tetragonal Co2GdSi2 [I4/mmm, no. 139], uniaxially strained by +1.2% along [001] | GGA-PBE | atomic volume 15.0 Å3/atom
hexagonal WC [P63mc, no. 186], (0001) biaxial strain, ε_∥ = +3.6%, ε_⊥ = 0 | GGA-PBE | D(E) averaged from about 0.2 eV below to about 0.2 eV above E_F 0.509 states/eV per atom | strain energy 64.30 meV atom⁻¹ | average in-plane stress (tensile positive) 21.56 GPa
β-Sb2Te3 [C2/m, no. 12], at 2 gigapascals | PBE+D3(BJ) | atomic volume 29.2 Å3/atom; vs expt.: Sb2Te3 (R-3m) at ambient pressure: volume 31.24 Å³/atom (diffraction)
cubic Ga12Th [Fm-3m, no. 225] | r²SCAN | mass per unit volume 6.205 g cm⁻³ | mean nearest-neighbour distance 2.458 Å | unit-cell edge length a 10.46 Å | average of the 5 shortest interatomic distances from the Ga site 2.490 Å
SiO2 [P6222], at 4 GPa | vdW-DF | enthalpy with the P41212 phase taken as zero 42.47 meV atom⁻¹
CuPt-ordered Ga0.5Al0.5As | LDA | calculated energy band gap 0.87 eV
alpha-SnO [P4/nmm], +2% biaxial strain in the (001) plane | r²SCAN+D3(BJ) (remark: doubtful) | strain energy 7.530 meV atom⁻¹
Pb2HfSnO6 [Fm-3m], at 4.5 GPa | GLLB-SC | reciprocal of the direction-averaged inverse hole effective mass 0.606 m_0